| Formula | Symmetry | System | expt. | Functional | Result |
|---|---|---|---|---|---|
| TaRuP | P-62m | no spin | - | r2SCAN meta-GGA | shear modulus 98 GPa; Young's modulus 263 GPa |
| hexagonal LaGa2H (lanthanum gallium hydride) | P-6m2 | - | - | r2SCAN meta-GGA | energy of formation -0.69 eV/atom |
| L21 InAu2Tm | - | - | - | DFT (PBE) | bulk modulus 95 GPa |
| GaAlN2 | Pmc21 | - | - | DFT (PBE) | net moment 0.00 μB/atom |
| KAlO2 | Fd-3m | - | - | r2SCAN meta-GGA | electronic permittivity by r2SCAN 2.49 |
| cubic intermetallic LiAu7 | Im-3m | - | - | r2SCAN meta-GGA | net moment 0.00 μB/atom |
| tetragonal Cr2VO6 (chromium vanadium oxide) | P42/mnm | - | - | r2SCAN+U | energy of formation -2.23 eV/atom |
| tetragonal Eu2VO4 (europium vanadium oxide) | I4/mmm | - | - | r2SCAN+U, with Eu²⁺ and U = 5 eV | position of the lowest empty 4f level by r2SCAN+U 10.0 eV; position of the highest filled 4f level by r2SCAN+U -0.4 eV |
| Li2RuTe2 | P-3m1 | - | - | r2SCAN+rVV10 | net moment 0.00 μB/atom |
| Ag3PS4 | Pmn21 | - | volume = 21.32 Å³/atom (diffraction) | r2SCAN meta-GGA | volume 21.5 Å³/atom |
| monoclinic AsSeI | C2/m | - | - | r2SCAN meta-GGA | net moment 0.00 μB/atom |
| trigonal Ta2CN2 | P-3m1 | compare: mixture | - | RPBE against the same mixture | energy in RPBE above the mixture of its competing phases 260 meV per atom |
| rhombohedral BaBiF6 (barium bismuth fluoride) | R-3 | - | - | r2SCAN+rVV10 | volume 15.2 Å³/atom |
| cubic quadruple perovskite Mn7HgO12 | - | - | - | r2SCAN meta-GGA | net moment 1.35 μB/atom |
| monoclinic Y4Ge2BrCl3 | Pm | - | - | HSEsol | net moment 0.00 μB/atom |
| trigonal CsNa2Sb (cesium sodium antimonide) | P-3m1 | - | - | r2SCAN+rVV10 | volume 36.4 Å³/atom |
| tetragonal intermetallic Np3Zr3Ru4Bi2 | P4/mmm | - | - | DFT (PBE) | density 11.81 g/cm³; energy above competing phases 69 meV/atom; cohesive energy 5.79 eV/atom; states at Fermi level 1.60 per eV per atom |
| tetragonal Co2PO4F | I41/amd | - | - | r2SCAN meta-GGA | energy of formation -1.97 eV/atom |
| trigonal TiLaSbO6 | P312 | - | - | r2SCAN meta-GGA | density 5.48 g/cm³; cohesive energy 5.98 eV/atom |
| tetragonal yttrium oxide fluoride | - | - | YOF (phase not stated): density = 5.18 g/cm³ | r2SCAN meta-GGA | density 5.14 g/cm³; energy above competing phases 17 meV/atom; cohesive energy 6.81 eV/atom |
| orthorhombic FeRuO4 (iron ruthenium oxide) | Cmmm | - | - | r2SCAN meta-GGA | volume 10.3 Å³/atom |
| TiNb2Au | Ama2 | - | - | r2SCAN meta-GGA | density 10.32 g/cm³; energy above competing phases -8 meV/atom; cohesive energy 5.49 eV/atom; states at Fermi level 0.72 per eV per atom |
| monoclinic FeO2H2F | Cc | - | - | r2SCAN meta-GGA | density 3.38 g/cm³; energy above competing phases 25 meV/atom |
| Si(TeO3)2 | P21 | - | - | HSE06 hybrid DFT | calculated band gap 4.67 eV |